Compound  Symmetry  System  Theory  Remark  Result  lab value
orthorhombic Sr2Ga3 (100)  No. 43  slab thickness = 13.0 Å  hybrid DFT (HSE06)  doubtful: it includes the strain energy of another functional's geometry  γ_surf 0.7 J/m²  -
alpha-quartz SiO2  No. 154  iron-for-silicon substitution (Fe_Si), 1 out of 9  DFT (r2SCAN)  doubtful  substitution energy 6.4 eV  -
triclinic Na2Ge3P3  No. 2  -  DFT (r2SCAN)  -  calculated maximum bandgap in the neighbourhood of the Fermi energy 1.392 eV; calculated energy separation between the highest filled and lowest empty states 1.392 eV  -
rhombohedral NiCu3Al (11-20)  No. 160  slab thickness = 5.2 Å  PBEsol+DMFT  -  largest long-lived d-shell local moment in the paramagnetic state 0.515 μB; maximum instantaneous local moment of a d shell 1.011 μB; quasiparticle mass renormalization 1.883  -
tetragonal NaBeP (100)  No. 129  slab thickness = 11.2 Å  vdW-DF3-opt1  -  electron affinity 2.5 eV  -
cubic Rb2VMnF6  No. 225  -  DFT (r2SCAN)  -  lattice parameter a 8.402 Å  -
ordered ZrSe1.5Te0.5  -  neutral selenium monovacancy (V_Se) (site 3 of 3) in a sheet, 24 atoms/cell  vdW-DF-cx  doubtful  vacuum work function 4.8 eV  -
orthorhombic ordered InBiSSe0.5Te1.5  No. 44  -  DFT (PBEsol)  doubtful: it relaxed to a cell whose proportions differ from the given one's by over 8%  mean atomic volume 28 Å3/atom  -
WSTe  -  neutral tungsten-on-tellurium antisite (W_Te) in a sheet, 48 atoms/cell  DFT-LDA  -  calculated energy separation between the highest filled and lowest empty states 0.050 eV  -
monoclinic Ca2HfPbO6 (010)  No. 14  slab thickness = 11.6 Å  DFT-LDA  -  ionisation energy 6.3 eV  -
tetragonal HfCoPt2  No. 123  gold-for-platinum substitution (Au_Pt), 6.25% Au substitution  DFT (r2SCAN)  -  density of states within about 0.4 eV of the Fermi energy 0.370 states/eV per atom; DOS spin polarization near EF -63.96 %; cell spin magnetic moment 6.464 μB; maximum atom-resolved spin moment 1.154 μB  -
CaSn2Sb  P4/mmm  neutral Sb-on-Sn antisite, 32-atom cell, from the pure elements  DFT-LDA  doubtful: it includes the strain energy of another functional's geometry  E_form 0.0 eV  -
monoclinic double perovskite Sr2CaMoO6  -  vanadium-for-molybdenum substitution, 1 out of 4  DFT (PBEsol)  -  cell spin magnetic moment 1 μB; maximum atom-resolved spin moment 0.196 μB  -
TiRu2Si  Fm-3m  -  hybrid DFT (HSE06)  -  calculated band gap 0.7 eV  band gap 0.24 eV (polycrystal)
orthorhombic CuPt2NiAl4  No. 47  -  hybrid DFT (HSE06)  -  density of states within about 0.4 eV of the Fermi energy 0.262 states/eV per atom; frequency of the highest optical mode at Γ in the computed cell 361.8 cm⁻¹; mixing enthalpy with respect to P4/mmm Pt3NiAl4 and P4/mmm Cu3NiAl4 -15.60 meV per atom  -
monoclinic W2MoS4Te2  No. 8  -  rev-vdW-DF2  -  mean atomic volume 20 Å3/atom  -
tetragonal NaBaAgSnSe4  No. 82  -  DFT (r2SCAN)  -  lattice parameter a 7.461 Å; c-axis lattice parameter 8.400 Å  -
monoclinic LaAgGeTe3  No. 11  neutral germanium-on-tellurium antisite (Ge_Te) (next to 1 Ag, 2 Ge and 3 La), 24-atom supercell, referenced to the pure elements  optB88-vdW  doubtful: it includes the strain energy of another functional's geometry  E_form 2.3 eV  -
monoclinic Y6N5F  No. 12  -  SevenNet-0 (machine-learned potential)  -  frequency of the lowest Γ-point optical mode (negative values denote imaginary frequencies) 126.8 cm⁻¹  -
Mn3B2  P4/mbm  -  AM05  -  density of states within about 0.2 eV of the Fermi energy 0.867 states/eV per atom; DOS spin polarization near EF 30.32 %; maximum atom-resolved spin moment 1.260 μB  -
1T-TiS2  P-3m1  Re substituting for Ti, 1 in 9  optB88-vdW  doubtful: it includes the strain energy of another functional's geometry  substitution energy 3.6 eV  -
trigonal In2CuAu3Sn3 (11-20)  No. 156  slab thickness = 6.9 Å  r2SCAN+SOC  doubtful: it includes the strain energy of another functional's geometry  γ_surf 0.6 J/m²  -
rhombohedral Sr2NiGe (11-20)  No. 160  slab thickness = 10.5 Å  TM  doubtful: it includes the strain energy of another functional's geometry  γ_surf 0.8 J/m²  -
La2NiS  Cmcm  neutral La vacancy (7-fold site), 32-atom cell, from the pure elements  DFT (PBEsol)  doubtful: it relaxed to a cell whose proportions differ from the given one's by over 8%  E_form 3.0 eV  -
monoclinic Fr2Na3I5  No. 12  -  PBE0  -  calculated maximum bandgap in the neighbourhood of the Fermi energy 5.013 eV; calculated energy separation between the highest filled and lowest empty states 5.013 eV  -
beta-InSe  P63/mmc  Hf substituting for In, 1 in 16  r2SCAN+D3(BJ)  -  lattice parameter a 4.048 Å; c-axis lattice parameter 16.60 Å; mean dopant-site bond length (CN = 4) 2.654 Å; atomic volume change ΔΩ/Ω0 -1.237 %  -
rhombohedral Ca4RhAg3  No. 166  -  PET-OMAD-S (machine-learned potential)  -  mean atomic volume 23 Å3/atom  -
RuI3  P63/mcm  neutral I interstitial, 24-atom cell  rVV10  doubtful: the cells may differ in a second way, such as a distortion that only some of them made, so their differences needn't come from the stated change  density of states within about 0.4 eV of the Fermi energy 0.633 states/eV per atom  -
MgPtZn  F-43m  -  DFT (r2SCAN)  doubtful  polycrystalline transverse sound velocity 1.572 km/s; Debye temperature (elastic) 200.5 K  -
tetragonal ordered GaP0.25As0.75  No. 115  tellurium-for-phosphorus substitution (Te_P), 1 out of 4  DFT (PBEsol)  doubtful  substitution energy 1.1 eV  -
Cd3HgZn2Se6  Cm  neutral Se vacancy (next to 1 Cd, 1 Hg and 2 Zn), 36-atom cell, from the pure elements  DFT (PBEsol)  -  E_form 1.9 eV  -
monoclinic Sc2S3 (010)  No. 15  slab thickness = 21.7 Å  r2SCAN+D3(BJ)  -  ionisation energy 5.9 eV  -